Calculated properties

HgZnSSe (P3m1) by Stillinger-Weber (force field) → C44 25.63 GPa, ν_VRH 0.323, longitudinal wave velocity of the polycrystalline aggregate 4.077 km/s, transverse wave speed cT in a polycrystalline solid 2.083 km/s, θD from elastic constants 240.9 K
PbCdTe₂ (Imma) by PET-MAD-S 1.6 (machine-learned potential) → formation energy per atom -0.45 eV per atom
β-V2N (P-31m) by r2SCAN → density of states within about 0.2 eV of the Fermi energy 0.513 states/eV per atom
Zr2NbRu3Si3 (Amm2) by LDA → density of states within about 0.2 eV of the Fermi energy 0.594 states/eV per atom
PdMnSbBi (P3m1), -1.5% biaxial strain in the (0001) plane by PBEsol → mean atomic volume 20.7 Å³ per atom
Cd3SeTe2 (Imm2), +0.75% biaxial strain in the (010) plane by bond-order (force field) → elastic strain energy 0.827 meV per atom, ⟨σ∥⟩ (tension positive) 0.543 GPa
AgIn₅Te₈ (C2), at 3 GPa by PET-OMat-S (machine-learned potential) → mean atomic volume 33.1 Å³ per atom
La2YAlO6 (Fm-3m) by LAK → mean atomic volume 13.3 Å³ per atom
Mg5Co9P7 (P-6), +2% uniaxial strain along [0001] by PBEsol → mean atomic volume 12.3 Å³ per atom
AlB₃N₄ (Imm2), at 4 GPa by GFN1-xTB (tight binding) → mean atomic volume 9.4 Å³ per atom
SnSiTe (P4/nmm), +1.6% biaxial strain in the (001) plane by r²SCAN+rVV10 (remark: doubtful) → elastic strain energy 5.529 meV per atom
Mg₃CdHgSSe₄ (Pm), ε_biax = +1.2% in the (001) plane by PBE → conduction-band effective mass 0.11 mₑ
alpha-quartz silicon dioxide (P3₁21) by rev-vdW-DF2 → calculated minimum vertical band gap 6.996 eV; vs observed: SiO2 (P42/mnm): optical gap 8.75 eV (single crystal, 290 K, optical absorption threshold)
Sr₂HfZrO₆ (P4/mmm) by GW (G₀W₀@PBE) → calculated bandgap energy 5.00 eV
TiTaSi₄ (F222), at 16 GPa by WC → calculated bandgap energy 0.00 eV
V5B2Si (I4/mcm), -1% uniaxial strain along [001] by MACE-MPA-0 (machine-learned potential) → mean atomic volume 11.3 Å³ per atom; vs observed: unstrained V5B2Si (I4/mcm): volume 11.38 Å³/atom (diffraction)